[HSE] LiCaBi (space group P4/nmm): computed band-gap energy = 1.31 eV
[r²SCAN] KNiCl3 (space group R-3): net spin moment = 0.40 μ_B/atom
[r²SCAN] Ti2C (space group P-3m1): cell volume per atom = 13.3 A^3/atom
[r2SCAN+U] Li2Mn2(SO4)3 (space group Fmm2): cell volume per atom = 11.5 A^3/atom
[r²SCAN] TiCrH4 (space group P4/mmm), no spin: cell volume per atom = 6.3 A^3/atom
[GGA-PBE] NaMn3O6 (space group C2/m): calculated density = 3.87 g cm⁻³, E_hull (compound itself excluded from the hull) = -4 meV atom⁻¹, cohesive energy of the solid = 4.91 eV/atom, DOS(EF) = 0.62 per eV per atom
[r2SCAN+U] Ba2NiTeO6 (space group Fm-3m): calculated density = 6.91 g cm⁻³
[r²SCAN] Th2Ti2Sb2O3 (space group I4/mmm): shear modulus μ = 63 GPa, Young's modulus (Y) = 161 GPa
[HSE06+D3] KTiF4 (space group P4/mmm): max. atomic moment = 0.69 μB, net magnetization = 0.00 T, FM stabilisation energy against the most favourable competing order = -27 meV per magnetic atom
[HSE] KPaF6 (space group P-31c): computed lowest direct bandgap = 6.86 eV
[r2SCAN+rVV10] Na2ZnAc2S5 (space group P3m1): E_hull (compound itself excluded from the hull) = 94 meV atom⁻¹
[r2SCAN+rVV10] Na2ScInBr6 (space group C2/m): calculated density = 3.89 g cm⁻³, E_hull (compound itself excluded from the hull) = 40 meV atom⁻¹, cohesive energy of the solid = 3.41 eV/atom
[GGA-PBE] 10H-SiC (space group P3m1): net spin moment = 0.00 μ_B/atom
[r2SCAN0] MgBeF4 (space group I4_1/a): cell volume per atom = 8.8 A^3/atom
[r²SCAN] HoMn6GaGe5 (space group Cmm2): calculated density = 7.69 g cm⁻³, E_hull (compound itself excluded from the hull) = 46 meV atom⁻¹, DOS(EF) = 0.44 per eV per atom
[r²SCAN] NaCu(SO4)F (space group C2/c): net spin moment = 0.00 μ_B/atom
[HSE] BiOF (space group P42/m): computed band-gap energy = 4.26 eV [lab value: BiOF (P4/nmm): band gap 3.64 eV]
[r²SCAN] VRe5B3 (space group C222), nonmagnetic calculation: cell volume per atom = 11.3 A^3/atom
[r²SCAN] Y3Rh9Sn3Si2 (space group P-62m): cell volume per atom = 16.9 A^3/atom
[r2SCAN+rVV10] r-BS (space group R-3m): cell volume per atom = 13.7 A^3/atom
[r²SCAN] BaSrTiO4 (space group C2/m): cell volume per atom = 16.6 A^3/atom
[r2SCAN+U] cubic BaFeO3 (space group Pm-3m): max. atomic moment = 3.60 μB, net magnetization = 0.75 T, abs(P(EF)) = 63 %, FM stabilisation energy against the most favourable competing order = 83 meV per magnetic atom [lab value: saturation moment per atom 0.7 μB (cubic perovskite, powder, in a saturating field, magnetisation)]
[HSE] LiZn(CO3)(OH) (space group Pmn2_1): E_form = -1.63 eV/atom
[r2SCAN+U] Ra2TiReO6 (space group C2): calculated density = 9.62 g cm⁻³, E_hull (compound itself excluded from the hull) = 36 meV atom⁻¹
[a learned potential, on a structure that the potential relaxed and DFT didn't] Na2B2TeO7 (space group C2/c): mean atomic volume of the structure optimised with a machine-learned potential and not with DFT = 9.31 A^3/atom, E_f (MLIP energy and geometry, not DFT-relaxed) = -2.068 eV/atom, energy relative to competing phases from a machine-learning potential, on a geometry optimized with the potential but not with DFT = 36 meV atom⁻¹
[HSE] Li4BiS2Br3 (space group P3m1): computed band-gap energy = 2.24 eV
[r2SCAN+rVV10] Au3Cl3F4 (space group P-1): calculated density = 6.17 g cm⁻³, cohesive energy of the solid = 2.65 eV/atom
[r2SCAN0] CsKZrF6 (space group F-43m): cell volume per atom = 21.8 A^3/atom
[r²SCAN] WNiSi (space group Cmcm), nonmagnetic calculation: E_form = -0.42 eV/atom
[r²SCAN] KCoH8 (space group I-4m2): E_form = -0.04 eV/atom
[r2SCAN+rVV10] Cs4SnSeCl4 (space group C2/m): cell volume per atom = 36.2 A^3/atom
[r²SCAN] YRhB (space group P63/mmc): E_form = -0.67 eV/atom